Computed values

| compound | symmetry | functional | cell volume per atom [Å³ per atom] | experiment |
|---|---|---|---|---|
| orthorhombic lithium gallate | #65 | DFT-PBE | 11.6 | LiGaO2 (Pna21): volume = 10.75 Å³/atom (diffraction) |